Computed values

WMoTe4 (Pm) by vdW-DF (remark: doubtful: it relaxed to a cell whose proportions differ from the given one's by over 8%) => DOS near EF (about ±0.4 eV) 0.306 states/eV per atom
Zr2Ti3N5 (R-3m), Ta substituting for Zr, 1 in 8 by DFT-r2SCAN => substitution energy 1.56 eV
molybdenum (Mo) by DFT-PBEsol => mean atomic volume 15.3 Å3/atom; vs measured: volume = 15.59 Å³/atom (diffraction)
BaCa2PbO (P4/mmm) by PW91 (remark: doubtful: it includes the strain energy of another functional's geometry) => E_mix (ref. Ba3PbO and Ca3PbO, both Pm-3m) 93.03 meV per atom
CdHgSeTe (R3m), (11-20) slab, 8.9 Å slab by DFT-PBEsol => avg. NN distance rNN 2.645 Å, z_max − z_min of the slab's atomic positions 7.466 Å, minimum nearest-neighbour distance 2.592 Å
MoCoSi (F-43m) by DFT-PBEsol (remark: doubtful) => DOS near EF (about ±0.4 eV) 1.046 states/eV per atom, spin polarization ratio near the Fermi energy 26.15 %
B2 PdAl, (110) slab, 12.9 Å slab by DFT-r2SCAN => WF 4.82 eV
Ge2AsP (Cm), atomically thin sheet, layer count 1 by PBE+D3(BJ) (remark: doubtful) => E_vac − E_VBM 5.29 eV